When MoP in P63/mmc (started as NiAs type) is calculated with WC, the formation energy is -0.69 eV/atom.
When CuTe in P63/mmc is calculated with rev-vdW-DF2, the transverse speed of sound in a polycrystal is 1.565 km/s and the elastic Debye temperature is 192.3 K.
When Rb3CrBr6 in I4/mmm (at a pressure of 8 GPa) is calculated with DFT (PBEsol), the largest spin moment on one atom is 2.608 μB.
When TiMo in R-3m (at a pressure of 3 GPa) is calculated with r2SCAN meta-GGA, the calculated band gap is 0.00 eV.
When cubic antiperovskite Ba3NBi is calculated with DFT (PBEsol), the density is 6.290 g/cm³, the mean distance to the nearest neighbour is 2.985 Å, the lattice constant a is 5.514 Å and the mean distance from the Bi site to its 12 nearest neighbours is 3.899 Å.
We ran DFT (PBEsol) on Fe4Co in Fmmm (under uniaxial strain of +1.5% in the [100] direction) and found that its magnetic moment is 2.20 μB/atom.
We ran SCAN on AgVTe2 in R-3m (at the lattice parameters of AgSbTe2) and found that its density of states within about 0.2 eV of the Fermi level is 0.779 states/eV per atom, its mean Fermi velocity is 2.171 10⁵ m/s, its spin polarisation near the Fermi level is 70.19 % and its largest spin moment on one atom is 2.461 μB.
We ran DFT (PBE) on KCuBrI in R3m (at a pressure of 1.5 GPa) and found that its volume is 29.4 Å³/atom.
When InGa2P3 in P3m1 ((0001)-plane biaxial strain: +0.5%) is calculated with DFT (PBEsol) (remark: doubtful), the static dielectric constant is 13.7.
We ran PBE+U on Gd2Ru12As7 in P-3 and found that its formation energy is -0.35 eV/atom.
When V2WTa in Fm-3m is calculated with DFT (PBE), the bulk modulus is 214 GPa.
We ran r2SCAN+rVV10 on trigonal GeSb2Te4 and found that its calculated band gap is 0.23 eV.
We ran MACE-MPA-0 (machine-learned potential) on HfTi2SiO8 in C2/m and found that its lowest optical phonon at the zone centre (negative if imaginary) is -162.9 cm⁻¹.
We ran mBJ on NbP in I41md ((100)-plane biaxial strain: +1.5%) and found that its calculated band gap is 0.00 eV. When unstrained NbP (I41md) is measured, the band gap is 0 eV (a metal, no gap).
When Ti4NiCu3Al4 in Pm is calculated with DFT-LDA, the density of states within about 0.4 eV of the Fermi level is 1.078 states/eV per atom, the spin polarisation near the Fermi level is 1.10 % and the largest spin moment on one atom is 0.417 μB.
When HfNbW2Mo2 in Imm2 (at the lattice parameters of HfZrW2Mo2) is calculated with r2SCAN meta-GGA, the mean distance to the nearest neighbour is 2.832 Å and the mean distance from the Nb site to its 16 nearest neighbours is 3.183 Å.
When Ta4NbC5 in R-3m is calculated with PET-OMat-S (machine-learned potential), the lowest optical phonon at the zone centre (negative if imaginary) is 78.20 cm⁻¹.
We ran DFT (PBE) on Cs2RbNi2Au5 in Amm2 and found that its largest spin moment on one atom is 0.320 μB.
When NbH in I4/mmm is calculated with r2SCAN meta-GGA, the lattice constant a is 3.209 Å, the lattice constant c is 3.909 Å, the density is 7.750 g/cm³, the mean distance to the nearest neighbour is 1.955 Å, the shortest distance from H to its first shell of neighbours is 1.955 Å and the longest distance from H to its first shell of neighbours is 1.955 Å. In experiments on NbH (phase not stated), the density is 7.6 g/cm³.
When antifluorite Mg2Ge in Fm-3m is calculated with WC, the longitudinal speed of sound in a polycrystal is 5.967 km/s, the transverse speed of sound in a polycrystal is 3.740 km/s and the elastic Debye temperature is 440.5 K. In the lab, it shows a Debye temperature of 492 K (from elastic constants measured by sound velocities at 80-300 K).
We ran DFT (PBEsol) on Sn4CdS5 in I-4m2 and found that its density is 4.137 g/cm³, its mean distance to the nearest neighbour is 2.689 Å, its lattice constant a is 4.122 Å, its lattice constant c is 35.32 Å and its mean distance from the Sn site to its 4 nearest neighbours is 2.761 Å.
We ran PET-MAD-S 1.6 (machine-learned potential) on a sheet of Sc2SeTe2 and found that its mean in-plane Young's modulus of the sheet is 73.19 N/m.
When CuAu-ordered Ga0.5Al0.5As in P-4m2 is calculated with PET-OMat-S (machine-learned potential) (remark: without LO-TO splitting), the highest zone-center phonon is 359 cm-1.
When Cd2HfZrO6 in P4/mmm is calculated with SevenNet-0 (machine-learned potential), the lowest optical phonon at the zone centre (negative if imaginary) is -294.8 cm⁻¹.